Ge2TiSiO8 in Pmmm / DFT (r2SCAN) / atomic volume 9.3 A^3/atom
chalcopyrite SnCdAs2, +1.5% (001) biaxial strain / sX-LDA / atomic volume 27.7 A^3/atom
SnPb2SiAs4 in I-42m / PET-MAD-S 1.6 (machine-learned potential) / atomic volume 30.1 A^3/atom
AgAlO2 in R3m / MACE-MPA-0 (machine-learned potential) / atomic volume 12.9 A^3/atom; vs measured: AgAlO2 (P63/mmc): volume 11.09 Å³/atom (diffraction)
ordered Ge0.5Si3.5C in R3m, -1.5% (11-20) biaxial strain / SevenNet-0 (machine-learned potential) / atomic volume 16.0 A^3/atom
Ir3PtGe2 in P-6m2 / BEEF-vdW / atomic volume 15.1 A^3/atom
In6Au3Pd in P3m1 / DFT (PBEsol) / atomic volume 22.2 A^3/atom
AgHBr2 in I4/mcm / DFT (PBEsol) / atomic volume 19.5 A^3/atom
AlAgGeS4 in I-4, uniaxial strain ε = +2% along [001] / DFT (PBEsol) / atomic volume 22.0 A^3/atom
cubic TiS2 in Fd-3m / DFT (PBEsol) / atomic volume 18.5 A^3/atom; vs measured: TiS2 (C2/m): volume 39.12 Å³/atom (diffraction)
GaTlSSe in P3m1, uniaxial strain ε = +1.5% along [1-100] / HSE06+D3 / atomic volume 26.4 A^3/atom
ordered In0.5Al1.5O3 in C2/m / SevenNet-0 (machine-learned potential) / atomic volume 11.1 A^3/atom
Mg2PbSeTe2 in Cm / WC / atomic volume 35.0 A^3/atom
Fe9Al8In4 in P1 / DFT (r2SCAN) / atomic volume 14.8 A^3/atom
Sr3SiO in Imma, -0.5% biaxial strain in the (100) plane / DFT (r2SCAN) / atomic volume 25.5 A^3/atom; vs measured: unstrained Sr3SiO (Pnma): volume 25.54 Å³/atom (diffraction)
NiTa7 in I4/mmm, at p = 4.5 GPa / DFT (r2SCAN) / atomic volume 16.8 A^3/atom